DFT results

Q: What does PET-MAD-S 1.6+D3(BJ) (machine-learned potential) give for In2AlP2As (Cm, #8) (remark: without LO-TO splitting)?
A: The highest zone-center phonon is 418 cm⁻¹.

Q: What does EAM (force field) give for NiCo2PtAl2 (P-4m2, #115) (remark: doubtful: it relaxed to a cell whose proportions differ from the given one's by over 8%; without LO-TO splitting)?
A: The highest zone-center phonon is 371 cm⁻¹.

Q: What does PET-OMat-S (machine-learned potential) give for In3TlSb2Bi2 (Cm, #8) (remark: without LO-TO splitting)?
A: The highest zone-center phonon is 154 cm⁻¹.

Q: What does DFT (PBEsol) give for hcp Li (P63/mmc) (+3.6% biaxial strain in the (11-20) plane, other dimensions held) (remark: without LO-TO splitting)?
A: The highest zone-center phonon is 283 cm⁻¹.

Q: What does DFT-LDA give for SnHfS2Se2 (P2/m) (remark: without LO-TO splitting)?
A: The highest zone-center phonon is 309 cm⁻¹.

Task: estimate the MACE-MPA-0 (machine-learned potential) result for ZnBi2GeO6 (R3, #146) (remark: without LO-TO splitting).
Answer: highest zone-center phonon 602 cm⁻¹

Task: estimate the MACE-MPA-0+D3(BJ) (machine-learned potential) result for ScCdInO4 (R3m, #160) (remark: without LO-TO splitting).
Answer: highest zone-center phonon 557 cm⁻¹

Task: estimate the SevenNet-l3i5+D3(BJ) (machine-learned potential) result for Y3Ga2AlN6 (Cm, #8) (remark: without LO-TO splitting).
Answer: highest zone-center phonon 668 cm⁻¹

Task: estimate the PET-MAD-S 1.6 (machine-learned potential) result for LuAgZnP2 (P3m1, #156) (remark: without LO-TO splitting).
Answer: highest zone-center phonon 307 cm⁻¹

Task: estimate the GFN1-xTB (tight binding) result for In2PAs (P-4m2) (+3% uniaxial strain along [001]) (remark: without LO-TO splitting).
Answer: highest zone-center phonon 322 cm⁻¹

Q: What does MACE-MPA-0 (machine-learned potential) give for hexagonal La2O3 (P-3m1) (-1.5% uniaxial strain along [1-100]) (remark: without LO-TO splitting)?
A: The highest zone-center phonon is 409 cm⁻¹.
In the lab, unstrained La2O3 (P-3m1) shows a highest zone-centre phonon of 408 cm⁻¹ (single crystal, Raman spectroscopy).

Task: estimate the DFT (PBE) result for Li6O2ClBr (P4/mmm, #123) (+1.2% axial strain in the [001] direction) (remark: without LO-TO splitting).
Answer: highest zone-center phonon 540 cm⁻¹

Task: estimate the PET-OMAD-S (machine-learned potential) result for Sc2InN3 (Immm, #71) (remark: without LO-TO splitting).
Answer: highest zone-center phonon 543 cm⁻¹

Q: What does SevenNet-0 (machine-learned potential) give for Zn3Ge3P4Cl4 (Imm2) (remark: doubtful: it relaxed to a cell whose proportions differ from the given one's by over 8%; without LO-TO splitting)?
A: The highest zone-center phonon is 323 cm⁻¹.

Task: estimate the DFT (PBEsol) result for WN2 (P-6m2, #187) (+2% [1-100] uniaxial strain, lateral dimensions fixed) (remark: without LO-TO splitting).
Answer: highest zone-center phonon 1062 cm⁻¹

Q: What does DFT (PBEsol) give for a two-dimensional crystal of GeSe (remark: without LO-TO splitting)?
A: The highest zone-center phonon is 235 cm⁻¹.

Q: What does GFN1-xTB (tight binding) give for zinc-blende SiSn (remark: without LO-TO splitting)?
A: The highest zone-center phonon is 360 cm⁻¹.

Q: What does PET-OMat-S (machine-learned potential) give for rock-salt ZrO (remark: without LO-TO splitting)?
A: The highest zone-center phonon is 385 cm⁻¹.

Task: estimate the DFT (PBE) result for CuAlS2 (I-42d, #122) (keeping the CuAlSe2 lattice) (remark: without LO-TO splitting).
Answer: highest zone-center phonon 340 cm⁻¹

Task: estimate the SevenNet-0 (machine-learned potential) result for YPb2TaO6 (P4/mmm, #123) (keeping the ScPb2TaO6 lattice) (remark: without LO-TO splitting).
Answer: highest zone-center phonon 866 cm⁻¹

Task: estimate the DFT-LDA result for monoclinic NiP2 (under biaxial strain of +1.6% in the (100) plane) (remark: without LO-TO splitting).
Answer: highest zone-center phonon 447 cm⁻¹

Task: estimate the GFN1-xTB (tight binding) result for Ge3C (P3m1, #156) (remark: without LO-TO splitting).
Answer: highest zone-center phonon 559 cm⁻¹

Q: What does PET-OMat-S (machine-learned potential) give for PbSiCSn (Cm, #8) (remark: without LO-TO splitting)?
A: The highest zone-center phonon is 746 cm⁻¹.

Task: estimate the SevenNet-0 (machine-learned potential) result for WMo (Cmme, #67) (under biaxial strain of -0.8% in the (001) plane) (remark: without LO-TO splitting).
Answer: highest zone-center phonon 171 cm⁻¹

Q: What does PET-OMat-S (machine-learned potential) give for Fe2Co2Ni3 (I4mm, #107) (remark: without LO-TO splitting)?
A: The highest zone-center phonon is 291 cm⁻¹.

Q: What does PET-OMat-S+D3(BJ) (machine-learned potential) give for a two-dimensional crystal of HfSe2 (remark: without LO-TO splitting)?
A: The highest zone-center phonon is 222 cm⁻¹.

Q: What does MACE-MPA-0 (machine-learned potential) give for GaAlO3 (R3c, #161) (remark: without LO-TO splitting)?
A: The highest zone-center phonon is 687 cm⁻¹.

Task: estimate the MACE-MPA-0 (machine-learned potential) result for ZrTaSi2 (P4/mmm, #123) (remark: without LO-TO splitting).
Answer: highest zone-center phonon 370 cm⁻¹

Task: estimate the SevenNet-l3i5 (machine-learned potential) result for Ti2Rh5Co2Al5 (P4mm, #99) (remark: without LO-TO splitting).
Answer: highest zone-center phonon 377 cm⁻¹

Task: estimate the PET-OMat-S (machine-learned potential) result for Be3CaO4 (I-42m, #121) (remark: without LO-TO splitting).
Answer: highest zone-center phonon 707 cm⁻¹

Q: What does DFT (PBE) give for AlRu (Pm-3m, #221) (keeping the ZrRu lattice) (remark: without LO-TO splitting)?
A: The highest zone-center phonon is 149 cm⁻¹.

Q: What does PET-OMat-S (machine-learned potential) give for MgMnBi (F-43m, #216) (remark: without LO-TO splitting)?
A: The highest zone-center phonon is 201 cm⁻¹.